DFT results

1. MgFeO4 (space group P2/c): r2SCAN volume 9.8 Å³/atom
2. BaNdGaO4 (space group P212121): r2SCAN+rVV10 volume 14.6 Å³/atom; vs lab value: volume 14.85 Å³/atom (diffraction)
3. monoclinic MoMnSr2O6: r2SCAN+U volume 12.8 Å³/atom; vs lab value: volume 12.81 Å³/atom (diffraction)
4. Sn3GeO5 (space group P21, #4): r2SCAN volume 16.5 Å³/atom